First-principles data

InGaAlP$_3$ in Cm ((100)-plane biaxial strain: +1.6%) was studied in r2SCAN meta-GGA, where its calculated energy gap equals 1.84 eV.
Within rev-vdW-DF2, ordered MoSe$_{0.5}$Te$_{1.5}$ in P3m1 ((0001)-plane biaxial strain: +1%) is found to have a strain perpendicular to the (0001) plane of -0.471 %.
In$_2$AlSb$_3$ in P3m1 was studied in DFT-LDA, where its cell volume per atom equals 31.5 Å^3/atom.
Within MACE-MPA-0 (machine-learned potential), Cs2PdI6 in No. 225 (uniaxially strained by -2% along [110]) is found to have a strain energy of 0.405 meV/atom and a σ (uniaxial, tension positive) of -0.152 GPa.
Within HSE06@PBE, ordered In$_{0.5}$Ga$_{0.5}$N in P3m1 is found to have a calculated energy gap of 1.09 eV. In the lab, In0.5Ga0.5N (alloy, wurtzite, P63mc) shows a band gap of 1.75 eV (film, 295 K, optical absorption).
Within DFT (PBEsol), LiCaGaAs2 in P3m1 (-1.2% biaxial strain in the (0001) plane) (remark: without LO-TO splitting) is found to have a highest Γ-point phonon frequency of 395 1/cm.
ordered Ga$_{0.8}$Al$_{0.2}$Sb in I-4m2 was studied in DFT (PBE), where its density ρ equals 5.046 g/cm³, its avg. NN distance r$_{NN}$ equals 2.693 Å, its unit cell dimension a equals 4.408 Å, its lattice parameter c equals 30.98 Å and its average nearest-neighbor distance at the 4-coordinate Sb site equals 2.694 Å.
GeY2S4 in I-4m2 (+2.25% uniaxial strain along [001], other dimensions held) was studied in HSE06@PBE, where its calculated energy gap equals 1.96 eV.